According to PBEsol, SnGa₂Ti₂Ge in P4mm, No. 99 (-1% uniaxial strain along [110]) has a lattice constant a of 4.016 Å, a lattice constant c of 6.500 Å, a density of 6.757 g/cm³, a mean distance to the nearest neighbour of 2.648 Å, a shortest distance from Ti to its first shell of neighbours of 2.727 Å and a longest distance from Ti to its first shell of neighbours of 2.871 Å.

At the LDA level, WSSe in P6̄m2, No. 187 shows a formation energy of -0.8 eV per atom.

At the PET-MAD-S 1.6 (machine-learned potential) level, BiSbTe₄ in C2/m, No. 12 shows a volume of 33 Å³ per atom.

At the HSE06 level, GaGdO₃ in R3̄c, No. 167 shows a largest spin moment on one atom of 6.852 μB.

At the PBE0 level, KMnH3 in Pm-3m shows a magnetic moment of 0.0 μB per atom.

At the PET-OMat-S (machine-learned potential) level, SiGe in P2₁, No. 4 shows a bulk modulus of 59 GPa.

At the PBEsol level, Pt₂GeSi in P2₁/m, No. 11 (+1.5% biaxial strain in the (010) plane) shows a volume of 16 Å³ per atom.

According to MACE-MPA-0 (machine-learned potential), ZrHfN₂ in P4/mmm, No. 123 (+2.4% biaxial strain in the (001) plane) has an energy relative to the unstrained cell of 21.34 meV/atom and a mean in-plane stress, positive in tension of 11.25 GPa.

At the PBE level, spinel Co₂SiO₄ (-3% biaxial strain in the (001) plane) (remark: doubtful) shows a strain normal to the (001) plane of 2.902 %.

At the PBE level, Sc2GaAlO6 in R3 shows a volume of 11 Å³ per atom.

At the HSE06@PBE level, AlGa₇P₃As₅ in Cm, No. 8 (+1.5% uniaxial strain along [001]) shows a calculated smallest direct gap of 1.423 eV.

At the rSCAN level, NbOTe in Pmn2₁, No. 31 shows a density of states within about 0.2 eV of the Fermi level of 0.615 states/eV per atom.

At the PET-OMat-S (machine-learned potential) level, Ag12Sn3Sb in Pmm2 (+0.8% uniaxial strain along [001]) shows a volume of 20 Å³ per atom.

At the SevenNet-l3i5 (machine-learned potential) level, ZrHfN in Cmmm, No. 65 shows a shear modulus (Hill average) of 56.15 GPa and a Young's modulus (Hill average) of 151.9 GPa.

At the PBEsol level, SnZrO₄ in Cmmm, No. 65 (on the lattice of GeSnO4) shows a calculated band gap of 3.0 eV.

At the PBEsol level, FeZr₆Te₂ in P6̄2m, No. 189 (+0.75% shear strain between [0001] and [11-20]) shows a density of states within about 0.2 eV of the Fermi level of 0.856 states/eV per atom, an energy relative to the unstrained cell of 0.286 meV/atom and a shear stress of 0.582 GPa.

According to PBE, FeLaMg₄ in P6̄2m, No. 189 has a volume of 23 Å³ per atom.

According to PET-OMat-S+D3(BJ) (machine-learned potential), MoWS₃Se in P3m1, No. 156 (+2.4% biaxial strain in the (0001) plane) has a volume of 19 Å³ per atom.

At the LDA level, GaIn₃SbP₃ in R3m, No. 160 (-0.5% biaxial strain in the (0001) plane) (remark: doubtful: the gap is so narrow that the bands may be crossed or inverted) shows a calculated smallest direct gap of 0.054 eV.

According to LDA, CuTe in Fm3̄m, No. 225 (remark: doubtful: it includes the strain energy of another functional's geometry) has an energy relative to the Pmmn structure of 62.41 meV/atom.

According to PBEsol, B2 TaRu in Pm-3m has a density of states within about 0.2 eV of the Fermi level of 1.535 states/eV per atom and a mean Fermi velocity of 3.480 10⁵ m/s.

According to PBEsol, FeSnGe in Ima2, No. 46 (spins alternating (001) planes) has a density of states within about 0.4 eV of the Fermi level of 0.428 states/eV per atom and a largest spin moment on one atom of 1.695 μB.

According to PBEsol, NbScS₄ in I4̄m2, No. 119 (at 3 GPa) has a lattice constant a of 4.881 Å, a lattice constant c of 10.05 Å, a density of 3.692 g/cm³, a mean distance to the nearest neighbour of 2.420 Å and a mean distance from the Sc site to its 6 nearest neighbours of 2.470 Å.

At the r2SCAN+D3(BJ) level, AuBr in P42/ncm (-2.4% biaxial strain in the (001) plane) shows a volume of 27 Å³ per atom. As measured, unstrained AuBr (P42/ncm) has a volume of 28.02 Å³/atom (diffraction).

According to PBE, CuMgAsCl in I4̄m2, No. 119 has a density of 4.039 g/cm³, a mean distance to the nearest neighbour of 2.578 Å, a lattice constant a of 5.047 Å, a lattice constant c of 12.80 Å and a mean distance from the As site to its 2 nearest neighbours of 2.582 Å.

According to LDA, InYBa₂Se₅ in Cmc2₁, No. 36 (+1% biaxial strain in the (001) plane) has an electron effective mass of 0.20 electron masses.

At the HSE06+D4 level, SiO₂ in P3₁21, No. 152 (+3.6% biaxial strain in the (0001) plane) shows a calculated smallest direct gap of 7.944 eV. Experiment gives unstrained SiO2 (P42/mnm) an optical gap of 8.75 eV (single crystal, 290 K, optical absorption threshold).

According to r2SCAN, ErZnKH₆ in P3m1, No. 156 (remark: not the ground state) has a formation energy of -0.3 eV per atom.

According to PET-OMAD-S (machine-learned potential), α-Sr has a shear modulus (Hill average) of 6.41 GPa, a Young's modulus (Hill average) of 16.25 GPa, an elastic constant C11 of 14.97 GPa, an elastic constant C12 of 9.98 GPa, an elastic constant C44 of 11.80 GPa and a Poisson's ratio (Hill average) of 0.267. Experimentally, it has a shear modulus of 6.03 GPa (α (A1), 298 K), a Young's modulus of 15.69 GPa (fcc), a C11 of 17 GPa (from measured phonon spectra), a C12 of 9.9 GPa (single crystal, 298 K), a C44 of 9.9 GPa (from measured phonon spectra) and a Poisson's ratio of 0.28 (α (A1), 298 K).

At the PBE+D3(BJ) level, Zn₂Ca₃SrP₄ in Amm2, No. 38 (remark: doubtful: the gap is so narrow that the bands may be inverted) shows a hole mass (harmonic mean over directions) of 0.399 m_e.

According to rev-vdW-DF2, GeSiCSn in P3m1, No. 156 (at 2 GPa) has a change in volume of -2.822 %.

At the rev-vdW-DF2 level, TiMg₂O₄ in Fd3̄m, No. 227 (on the lattice of Mg2SiO4) shows a hole mass (harmonic mean over directions) of 1.841 m_e.